First-principles data

A freestanding sheet of GeSb2Te4 (uniaxial strain εxx = -2%, x ∥ shortest lattice vector) was studied in HSE06@PBE (remark: doubtful), where its IP equals 5.04 eV.

NbMnFe in Imma, orthorhombic was studied in PET-OMat-S (machine-learned potential), where its atomic volume equals 13.1 Å³ per atom.

Within PET-OMAD-S (machine-learned potential), SrCaF4 in P4/mmm (-3% biaxial strain in the (001) plane) is found to have an atomic volume of 14.0 Å³ per atom.

Within HSE06+D3(BJ), C50H60N4S2 in P-1, triclinic (under 4 GPa) (remark: doubtful: the cell isn't fully relaxed; without LO-TO splitting) is found to have a highest-frequency Γ mode without LO–TO splitting of 3271 1/cm.

Within vdW-DF-C09, Pb2TiTaO6 in P4/mmm, tetragonal is found to have a mean density of states in a window of roughly ±0.2 eV centred on EF of 0.315 states/eV per atom, a spin polarisation of the electronic states near the Fermi level of 20.80 % and a maximum spin magnetic moment on a single atom of 0.406 μB.

Within PET-OMAD-S (machine-learned potential), Li3LaAg4 in R-3m, rhombohedral (remark: without LO-TO splitting) is found to have a highest-frequency Γ mode without LO–TO splitting of 427 1/cm.

Within PBEsol, orthorhombic BiFeO3 (remark: not the ground state; doubtful) is found to have an atomic volume of 11.4 Å³ per atom. When BiFeO3 (R3c) is measured, the volume is 12.40 Å³/atom (10 K, diffraction).

Ca2HfO4 in I4/mmm, tetragonal was studied in PBEsol, where its softest optical mode frequency at q = 0 (negative if unstable) equals -132.6 1/cm.

Mg2Ti2Ir2InAl in P-4m2, tetragonal ((001) plane strained biaxially by +0.5%) was studied in GW (G0W0@PBEsol), where its calculated electronic band gap equals 1.07 eV.

Au6InGe in Fmmm was studied in MACE-MPA-0 (machine-learned potential), where its atomic volume equals 19.1 Å³ per atom.

Within r2SCAN, K2Ag2CuPdS4 in Cm, monoclinic (keeping the K2Na2CuPdS4 lattice) (remark: doubtful: a control may not isolate what it is meant to, or may not be quite as described) is found to have a mean density of states in a window of roughly ±0.2 eV centred on EF of 0.229 states/eV per atom.

Within SevenNet-l3i5 (machine-learned potential), TaMn2P2 in I4/mmm, tetragonal (remark: doubtful: it relaxed to a cell whose proportions differ from the given one's by over 8%) is found to have a softest optical mode frequency at q = 0 (negative if unstable) of 35.47 1/cm.